Computed values

B2 ZrIr (221) surface
functional: r2SCAN
surface formation energy: 1.52 J m⁻²

LaIrZnSnGe in No. 129
functional: r2SCAN
ρ: 9.19 g/cm3
E_hull (compound itself excluded from the hull): -2 meV atom⁻¹
crystal binding energy relative to isolated atoms: 4.64 eV per atom
density of states at the Fermi level: 0.35 per eV per atom

10 µm 4H-Al₃GaN₄ drift layer doped at 8×10¹⁵ cm⁻³
functional: Band-to-band tunnelling model with HSE06 gap and PBE momentum matrix elements
log10 tunneling leakage at breakdown: -12.3 A/cm²

MgSeO₃ (0001) surface in No. 148
functional: r2SCAN+rVV10
ionization potential (semilocal DFT): 5.82 eV
electron affinity χ from a semilocal functional: 1.26 eV

LiGaO₂ in No. 26
functional: r2SCAN+rVV10
ρ: 4.29 g/cm3
crystal binding energy relative to isolated atoms: 4.83 eV per atom
measured: LiGaO2 (orthorhombic, class 2mm, Pna21): density = 4.19 g/cm³

Ni₂Ga₂Si in No. 139
functional: r2SCAN
formation energy: -0.20 eV per atom

NiBe₄Al in No. 216, pH: 7
functional: a Pourbaix diagram (r2SCAN, with tabulated energies of ions and oxides)
Pourbaix decomposition energy at pH 7 and 0 V: 2.83 eV per atom
fraction of atoms, not counting oxygen and hydrogen, that pass into solution or the gas phase at pH 7 and a potential of 0 V: 0.0 %
volume of O-bearing solid corrosion products normalized to the volume of material consumed (pH 7, 0 V): 1.4

CsPt₂Sn₂ in No. 164
functional: r2SCAN
formation energy: -0.35 eV per atom

RbSnTeCl in No. 31
functional: HSE06
calculated band-gap energy: 1.08 eV

Na₂SO₄-V
functional: r2SCAN
atomic volume: 12.5 Å3/atom
measured: volume = 12.67 Å³/atom (diffraction)

NiTiNbSe₆ in No. 160
functional: r2SCAN+rVV10
atomic volume: 21.2 Å3/atom

Cs2Al2Si3O10 in Fdd2
functional: HSE06
calculated smallest valence-to-conduction band separation at the same k-point: 6.59 eV